{"formula": "monoclinic Rb₂LaSbTe₃S", "sg": "Pm, monoclinic", "xc": "rVV10", "V/N [Å3/atom]": 37.6}
{"formula": "monoclinic ZrTaW₂C₄", "sg": "C2/m, monoclinic", "case": "under 4.5 GPa pressure", "xc": "optB88-vdW", "V/N [Å3/atom]": 11.2}
{"formula": "cubic ReSTe", "sg": "F4̄3m, cubic", "case": "+2% equibiaxial strain in (111)", "xc": "DFT-r2SCAN", "V/N [Å3/atom]": 22.3, "observed": "unstrained ReSTe (F-43m): volume = 21.19 Å³/atom (diffraction)"}
{"formula": "TaRhGa", "sg": "Pnma", "xc": "SevenNet-l3i5 (machine-learned potential)", "V/N [Å3/atom]": 15.7}
{"formula": "hexagonal TlYbS₂", "sg": "P6₃/mmc, hexagonal", "xc": "DFT-HSE06", "V/N [Å3/atom]": 25.2}
{"formula": "orthorhombic K₂BaIrO₅", "sg": "Immm, orthorhombic", "case": "under 2 GPa pressure", "xc": "DFT-PBEsol", "V/N [Å3/atom]": 15.2}
{"formula": "Pt6HfGe4", "sg": "P-6m2", "xc": "vdW-DF2", "V/N [Å3/atom]": 19.2}
{"formula": "rhombohedral AgTlO₂", "sg": "R3̄m, rhombohedral", "case": "+2.4% equibiaxial strain in (112̄0)", "xc": "DFT-r2SCAN", "V/N [Å3/atom]": 16.7}
{"formula": "tetragonal WRu₂Ni₃Al₄", "sg": "P4mm, tetragonal", "case": "under uniaxial strain of +3% in the [110] direction", "xc": "DFT-PBEsol", "V/N [Å3/atom]": 12.8}
{"formula": "C16H12N2O8PtS4", "sg": "P-1", "xc": "r²SCAN+D3(BJ)", "V/N [Å3/atom]": 11.1, "observed": "volume = 11.49 Å³/atom (173 K, diffraction)"}
{"formula": "monoclinic ordered WS₀.₇₅Se₁.₂₅", "sg": "Pm, monoclinic", "case": "+0.8% equibiaxial strain in (001)", "xc": "PET-MAD-S 1.6+D3(BJ) (machine-learned potential)", "V/N [Å3/atom]": 19.9}
{"formula": "BaCuSb", "sg": "P63/mmc", "xc": "MS1", "V/N [Å3/atom]": 29.1}
{"formula": "tetragonal SrAuZnAs₂", "sg": "I4̄m2, tetragonal", "xc": "PET-MAD-S 1.6 (machine-learned potential)", "V/N [Å3/atom]": 21.6}
{"formula": "triclinic K₂H₄FeS₂O₁₀", "sg": "P1̄, triclinic", "xc": "DFT-r2SCAN", "V/N [Å3/atom]": 11.6}
{"formula": "orthorhombic Nb₅B₆", "sg": "Cmmm, orthorhombic", "case": "-0.8% equibiaxial strain in (100)", "xc": "DFT-r2SCAN", "V/N [Å3/atom]": 10.7}
{"formula": "ScIn2SiS2", "sg": "C2/c", "case": "at 1 GPa", "xc": "BEEF-vdW", "V/N [Å3/atom]": 22.6}